Simulation summary

Q: What does r2SCAN meta-GGA give for thorium monotelluride (Pm-3m)?
A: The intrinsic resistivity at 300 K is 8.5 μΩ-cm.

Q: What does HSE06 hybrid DFT give for KAgS (Cmcm)?
A: The net magnetization is 0.00 μB per atom.

Task: estimate the rev-vdW-DF2 result for TaWTe4 (Pmn21).
Answer: ρ 9.33 g cm⁻³, E_hull (compound itself excluded from the hull) 4 meV/atom and density of states at the Fermi level 0.40 per eV per atom

Task: estimate the PBEsol, with the gap widened to HSE06's result for BeICl (P4_2/nmc) (carriers: holes).
Answer: electronic part of the relative permittivity after widening the bandgap to that of HSE06 3.4 and ε_static (E_g widened to the HSE06 value) 4.7

Q: What does r2SCAN meta-GGA give for MgZrIr2 (Fm-3m)?
A: The ρ is 12.76 g cm⁻³, the E_hull (compound itself excluded from the hull) is -75 meV/atom, the cohesive energy E_c is 6.25 eV atom⁻¹ and the density of states at the Fermi level is 0.08 per eV per atom.

Q: What does HSE06 hybrid DFT give for Cs2Sr(N3)4 (Cmcm)?
A: The calculated lowest direct bandgap is 5.23 eV.

Task: estimate the r²SCAN+rVV10 result for NaCa2As3 (Cmcm).
Answer: ρ 3.55 g cm⁻³, E_hull (compound itself excluded from the hull) 124 meV/atom, cohesive energy E_c 3.36 eV atom⁻¹ and density of states at the Fermi level 0.37 per eV per atom

Task: estimate the r2SCAN meta-GGA result for NaVO2F2 (P2_1).
Answer: volume per atom 12.7 A^3/atom
As measured, it has a volume of 12.96 Å³/atom (diffraction).